{"compound": "beta-V2Mn2O7", "system": "uniaxially strained by -2.4% along [010]", "method": "SCAN", "theoretical band-gap energy [eV]": 0.31, "experimental value": "unstrained V2Mn2O7 (beta, monoclinic thortveitite-like, C2/m): band gap = 1.75 eV (powder, UV-vis diffuse reflectance)"}
{"compound": "AlGaIn2N4", "space_group": "No. 40", "method": "HSE06@PBE", "theoretical band-gap energy [eV]": 1.73}
{"compound": "MgCdZnO3", "space_group": "Cm", "system": "+2% uniaxial strain along [001]", "method": "HSE06@PBE", "theoretical band-gap energy [eV]": 2.39}
{"compound": "Bi2O2Se", "space_group": "No. 139", "system": "uniaxially strained by -0.8% along [001]", "method": "HSE06@PBE", "theoretical band-gap energy [eV]": 1.17}
{"compound": "WSeTe", "system": "sheet", "method": "HSE06", "theoretical band-gap energy [eV]": 1.89}
{"compound": "SnPtHf2S8", "system": "atomically thin sheet", "method": "PBEsol", "theoretical band-gap energy [eV]": 0.92}
{"compound": "AgInAsCl", "space_group": "I212121", "system": "+2% biaxial strain in the (001) plane, other dimensions held", "method": "HSE06@PBE", "theoretical band-gap energy [eV]": 0.92}
{"compound": "MoNbTa2P4", "space_group": "No. 156", "system": "+3% equibiaxial strain in (0001)", "method": "WC", "theoretical band-gap energy [eV]": 0.00}
{"compound": "AlSbO4", "space_group": "P3121", "method": "HSE06@PBE", "theoretical band-gap energy [eV]": 4.44}
{"compound": "Pt3Zn3Sn2", "space_group": "Pmm2", "system": "-1% uniaxial strain along [100]", "method": "r2SCAN", "theoretical band-gap energy [eV]": 0.00}
{"compound": "Zr2PbBaO6", "space_group": "No. 25", "method": "LDA", "theoretical band-gap energy [eV]": 3.22}
{"compound": "In3AlN2As2", "space_group": "No. 6", "system": "uniaxially strained by -2.25% along [100]", "method": "PBE+D3(BJ)", "theoretical band-gap energy [eV]": 0.00}
{"compound": "rutile MgF2", "space_group": "P42/mnm", "system": "-3.6% biaxial strain in the (001) plane", "method": "PBEsol", "theoretical band-gap energy [eV]": 7.12, "experimental value": "unstrained MgF2 (P42/mnm): band gap = 12.4 eV (reflectance)"}
{"compound": "GaCuI4", "space_group": "No. 10", "system": "at 1.5 GPa", "method": "vdW-DF-C09", "theoretical band-gap energy [eV]": 0.00}
{"compound": "CdZnGe2O6", "space_group": "No. 146", "system": "at 10 GPa", "method": "PBE0@PBE", "theoretical band-gap energy [eV]": 4.83}
{"compound": "Ge2N2O", "space_group": "Cmc21", "system": "+1% biaxial strain in the (001) plane, other dimensions held", "method": "PBE0@PBE", "theoretical band-gap energy [eV]": 4.89}